Computed values

Compound, Symmetry, Functional, Result, measured
BaZn2V2O8, "P-3, No. 147", r²SCAN, formation energy from the elements -2.49 eV per atom, -
LuAgCd3Te5, P3m1, r2SCAN+rVV10, formation energy from the elements -0.68 eV per atom, -
Ca2PbSnSe4, "Cmmm, No. 65", "r2SCAN, of the electrons alone, at long wavelengths", birefringence Δn 0.184; n 3.794, -
LiCuZrI6, P3, HSE06, calculated smallest direct gap 2.35 eV, -
HfGePo, "P4/nmm, No. 129", rev-vdW-DF2, cell volume per atom 24.5 Å3/atom, -
Tl3InCl4, "Im-3m, No. 229", r2SCAN+rVV10, formation energy from the elements -1.15 eV per atom, -
LiMgAs, F-43m, r²SCAN, cell volume per atom 19.5 Å3/atom, -
NaLi2Sb, "R3m, No. 160", r²SCAN, high-frequency dielectric constant ε_∞ 8.20; min ω_opt(Γ) 63 cm^-1; maximum zone-center phonon frequency with LO-TO splitting 375 cm^-1; mean polar phonon frequency 103 cm^-1, -
Ca3Ag3AuP2, "P-62m, No. 189", r²SCAN, magnetic moment 0.06 μB per atom, -
LiBO2, "Pca21, No. 29", r²SCAN, formation energy from the elements -2.52 eV per atom, LiBO2 (P21/c): formation enthalpy = -2.648 eV per atom (at 298 K)
SrCaIBr3, "P21, No. 4", r2SCAN+rVV10, cell volume per atom 32.5 Å3/atom, -
beta-MoB2, "R-3m, No. 166", r²SCAN, formation energy from the elements -0.45 eV per atom, "MoB2 (hexagonal, P6/mmm): formation enthalpy = -96.3 kJ/mol (298 K)"